Benchmark for Ag2CdP2S6 (C2/c)

Band gap: lab: 2.49 eV (298 K, diffuse reflectance) | calculated: r2SCAN+D3(BJ) 2.29 eV; HSE06 2.92 eV; rVV10 1.55 eV; HSE03 2.76 eV; HSE06+D3 3.00 eV; LDA 1.65 eV; r2SCAN+D4 2.33 eV; r2SCAN+rVV10 2.25 eV; HLE17 2.68 eV